TASK run on InSb (indium(III) antimonide), P = 1 GPa finished: theoretical direct gap Eg,dir = 0.508 eV; vs experiment: InSb (zincblende, F-43m) at ambient pressure: band gap = 0.18 eV (298 K)
optB88-vdW run on monoclinic ZnCd2C3N6 (space group C2/m, monoclinic), (010) biaxial strain, ε = +1% finished: theoretical direct gap Eg,dir = 2.319 eV
r²SCAN run on rhombohedral Mg2CdZnO4 (space group R-3m, rhombohedral) finished: theoretical direct gap Eg,dir = 2.405 eV
HSE run on orthorhombic Ba2TiPbO6 (space group Amm2, orthorhombic) finished: theoretical direct gap Eg,dir = 2.553 eV
HSE run on tetragonal GaAlN2 (space group P4/mmm, tetragonal), +1.5% strain applied along the [100] axis finished: theoretical direct gap Eg,dir = 3.363 eV
PBE0 run on rhombohedral Cd3S2Se (space group R3m, rhombohedral) finished: theoretical direct gap Eg,dir = 2.404 eV
HSEsol run on cubic Mg3ZnO4 (space group Pm-3m, cubic), P = 5 GPa finished: theoretical direct gap Eg,dir = 5.464 eV
HSE run on trigonal TiGe3C4 (space group P3m1, trigonal) finished: theoretical direct gap Eg,dir = 2.398 eV
HSE run on tetragonal Sr2Cu2CdO2Se2 (space group I4/mmm, tetragonal), using the Sr2Cu2ZnO2Se2 cell parameters (remark: doubtful) finished: theoretical direct gap Eg,dir = 1.850 eV
HSE run on KNa2VO4 (space group I-42m), at 5 GPa finished: theoretical direct gap Eg,dir = 5.722 eV
r²SCAN run on Ca3SnS4 (space group P4/mmm), at 6 GPa finished: theoretical direct gap Eg,dir = 0.265 eV
HSE run on InGaBP3 (space group P63mc), -1% biaxial strain in the (0001) plane finished: theoretical direct gap Eg,dir = 0.721 eV, strain energy per atom = 2.262 meV/atom, average of the two in-plane principal stresses (tension taken as positive) = -1.943 GPa
r²SCAN run on Cd3Se2Te (space group P3m1), +3% biaxial strain in the (0001) plane, other dimensions held finished: theoretical direct gap Eg,dir = 0.571 eV
HSE run on tetragonal ScYN2 (space group P4mm, tetragonal) finished: theoretical direct gap Eg,dir = 0.995 eV
HISS+SOC run on NaLi2BiBr6 (space group R-3) finished: theoretical direct gap Eg,dir = 3.614 eV
HSE run on KSrSb (space group F-43m) finished: theoretical direct gap Eg,dir = 2.161 eV
r²SCAN run on tetragonal Ga2AlPAs2 (space group I-4m2, tetragonal) finished: theoretical direct gap Eg,dir = 1.821 eV
MS2 run on trigonal NaLiZnSe2 (space group P3m1, trigonal) finished: theoretical direct gap Eg,dir = 1.614 eV
GW (G0W0@HSE06) run on orthorhombic K3AgCl4 (space group Cmmm, orthorhombic) finished: theoretical direct gap Eg,dir = 6.082 eV
sX-LDA run on monoclinic Be2ZnCdSe4 (space group Pm, monoclinic) finished: theoretical direct gap Eg,dir = 2.545 eV
HSE run on marcasite iron disulphide (space group Pnnm, orthorhombic), biaxially strained by +1.5% in the (001) plane, cell otherwise fixed finished: theoretical direct gap Eg,dir = 3.024 eV
DD-RSH-CAM run on rhombohedral Zn5SSe4 (space group R3m, rhombohedral) finished: theoretical direct gap Eg,dir = 3.006 eV; vs experiment: ZnS0.2Se0.8 (P63mc): band gap = 2.84 eV (nanostructure, UV-vis absorption edge)
HISS run on rhombohedral In2Al2As3Sb (space group R3m, rhombohedral), +2% strain applied along the [1-100] axis finished: theoretical direct gap Eg,dir = 0.558 eV, strain energy per atom = 3.183 meV/atom, σ (uniaxial, tension positive) = 1.942 GPa
DD-RSH-CAM run on monoclinic Al5P3As2 (space group Cm, monoclinic) finished: theoretical direct gap Eg,dir = 2.686 eV